At the SCAN level, 2H-SiC (P63mc) (started as wurtzite) shows a V/N of 10.4 Å³ per atom. Experiment gives SiC (P63mc) a volume of 10.34 Å³/atom (diffraction).
At the PBE0 level, orthorhombic CuTaS3 (Pnma) (-2.25% [001] uniaxial strain) (remark: doubtful: the step to a band edge, which was taken from another method's bands, may not hold here) shows a computed band-gap energy of 1.65 eV. Experiment gives CuTaS3 (Pnma) an optical gap of 1.0 eV (roughly, at an unstated temperature, by diffuse reflectance, on a powder).